Simulation summary

Crystal; Symmetry; System; Theory; Cell volume per atom [Å³/atom]; expt.
NaAuICl; R3m, No. 160; -; WC; 35; -
Mo₃PtS₇Te; P3m1, No. 156; -; r²SCAN+rVV10; 19; -
Cd₂GeSiP₄; I4̄, No. 82; -; PBEsol; 22; -
MnAlSn; Pnma; -1.6% biaxial strain in the (001) plane; r²SCAN; 15; -
LuAl₂N₃; Imm2, No. 44; -; PET-OMat-S+D3(BJ) (machine-learned potential); 12; -
Ag₂GeTe₃; Cm, No. 8; -; N12; 31; -
In₂TeSe; R3m, No. 160; -; r²SCAN+D3(BJ); 33; -
BeCd₄SeTe₄; R3m, No. 160; -; r²SCAN50; 31; -
SiC; P3m1; -; r²SCAN; 10; SiC (R3m): volume = 10.36 Å³/atom (diffraction)
Mn₂Al₃In; Fmmm, No. 69; -; PBEsol; 17; -
Cs₂Cd₂SPo₂; C2/m, No. 12; uniaxial strain ε = +2% along [001]; LDA; 37; -
B₄P₃N; Imm2, No. 44; -; r²SCAN+rVV10; 15; -
SrO₂; Immm, No. 71; uniaxial strain ε = +1% along [100]; LDA; 14; unstrained SrO2 (I4/mmm): volume = 13.76 Å³/atom (diffraction)
Mg₂Al₂S₃Te₂; P3̄m1, No. 164; 3 GPa; HSE06+D3; 22; -
InGa4P5; R3m; -; HSEsol; 21; -
Fe₃PtNi₂; P3m1, No. 156; -; PET-OMat-S (machine-learned potential); 12; -